First-principles data

## Ni9PdFeMn in #38
PET-OMat-S (machine-learned potential) results
remark: without LO-TO splitting
highest zone-center phonon: 278 cm-1

## SnTiPb2O6 in #38
MACE-MPA-0 (machine-learned potential) results
remark: without LO-TO splitting
highest zone-center phonon: 735 cm-1

## ScSb3SeTe5, two-dimensional structure
GGA-PBEsol results
remark: without LO-TO splitting
highest zone-center phonon: 231 cm-1

## ZnPdMg2 in #123, -0.5% uniaxial strain along [001]
PET-OMat-S (machine-learned potential) results
remark: without LO-TO splitting
highest zone-center phonon: 280 cm-1

## W2ZnMgO8 in #3
PET-OMAD-S+D3(BJ) (machine-learned potential) results
remark: without LO-TO splitting
highest zone-center phonon: 899 cm-1

## orthorhombic silicon disulfide, +1.6% biaxial strain in the (001) plane
PBE+D3(BJ) results
remark: without LO-TO splitting
highest zone-center phonon: 612 cm-1
measured: unstrained SiS2 (bulk chain structure of edge-sharing tetrahedra, Ibam): highest zone-centre phonon 630 cm⁻¹ (Raman)

## HgCs2GeCl6 in #38
PET-OMAD-S (machine-learned potential) results
remark: without LO-TO splitting
highest zone-center phonon: 219 cm-1

## fluorite-type mercuric fluoride
GGA-PBE results
remark: without LO-TO splitting
highest zone-center phonon: 222 cm-1

## LaCsCl4 in #166, at 6 GPa
GGA-PBEsol results
remark: without LO-TO splitting
highest zone-center phonon: 279 cm-1

## ordered Hg0.5Mg0.5Te in #186
MACE-MPA-0 (machine-learned potential) results
remark: without LO-TO splitting
highest zone-center phonon: 244 cm-1

## α-gallium nitride
PET-OMAD-S+D3(BJ) (machine-learned potential) results
remark: without LO-TO splitting
highest zone-center phonon: 690 cm-1
measured: highest zone-centre phonon 692 cm⁻¹ (300 K, inelastic x-ray scattering)

## hafnium ditelluride in #227
GGA-PBE results
remark: without LO-TO splitting
highest zone-center phonon: 167 cm-1

## GaAlCu2O4 in #164
MACE-MPA-0 (machine-learned potential) results
remark: without LO-TO splitting
highest zone-center phonon: 724 cm-1

## wurtzite zinc telluride
PW91 results
remark: without LO-TO splitting
highest zone-center phonon: 188 cm-1
measured: ZnTe (zinc blende, F-43m): highest zone-centre phonon 177 cm⁻¹ (single crystal, 300 K, off-resonance Raman)

## WTaTe4 in P-6m2
rev-vdW-DF2 results
remark: without LO-TO splitting
highest zone-center phonon: 228 cm-1

## Ga2BiLaO6 in #123
GGA-PBE results
remark: without LO-TO splitting
highest zone-center phonon: 660 cm-1